Compound & Symmetry & lab value & Theory & Volume [Å³ per atom] \\
\hline
NaSb & P2$_{1}$/c, #14 & volume = 29.80 Å³/atom (diffraction) & PET-OMAD-S (machine-learned potential) & 29 \\